DFT results

compound; space group; theory; result; expt.
TlLuSe2O8; P-3m1; r2SCAN; theoretical least direct gap 4.78 eV; -
NiGd; Pm-3m; PBE; "density 9.03 g/cm³; energy above competing phases 69 meV/atom; cohesive energy 4.56 eV/atom; states at Fermi level 0.78 per eV per atom"; NiGd (CrB type, Cmcm): density = 8705 kg/m³ (polycrystal)
Bi2TcO5; C2/c; HSE06; net moment 0.0 μB/atom; -
HfCr2B2; I4/mmm; r2SCAN; "density 9.48 g/cm³; energy above competing phases 135 meV/atom; cohesive energy 5.65 eV/atom; states at Fermi level 0.37 per eV per atom"; -
NaBaI3; Cmcm; r2SCAN; theoretical band gap 3.8 eV; -
Ni2CuO3; C2/m; r2SCAN; volume 9 Å³/atom; -
MgKN; Cmce; r2SCAN; theoretical band gap 0.7 eV; -
Cr2O3; R-3c; r2SCAN; theoretical least direct gap 2.63 eV; Cr2O3 (corundum, R-3c): smallest direct gap = 3.2 eV (film, 300 K, UV-Vis-IR absorption)